DFT results

With HSE06, we obtain for GaCs₂H₄F (space group P4/mmm) a theoretical band gap of 1.90 eV.
With HSE06, we obtain for a (100)-oriented surface of Y₂Sb (yttrium antimonide) (space group P4/nmm) (film thickness 8.8 Å) a theoretical band gap of 0.00 eV.
With r2SCAN+SOC, we obtain for the La-Y-Rh-Cu compound LaYRhCu (space group F4̄3m) a theoretical band gap of 0.00 eV.
Calculations on Zn₄Hf₃SnO₁₂ (zinc hafnium tin oxide) (space group P1̄) with HSE06 yield a theoretical band gap of 4.33 eV.
Calculations on a sheet of BiSb3S2Te4 (space group Pm) (2 layers) with HSEsol yield a theoretical band gap of 0.76 eV.
With HISS, we obtain for ilmenite TiSnO₃ a theoretical band gap of 2.16 eV. As measured, it has a band gap of 1.82 eV (powder, diffuse reflectance).
With GGA-PBEsol, we obtain for Pb₃Mg₂Sn₃S₈ (lead magnesium tin sulfide) (space group Cm) a theoretical band gap of 0.00 eV.
With HSE06, we obtain for the Sr-Ag-In compound SrAg₅In (space group I4̄m2) a theoretical band gap of 0.00 eV.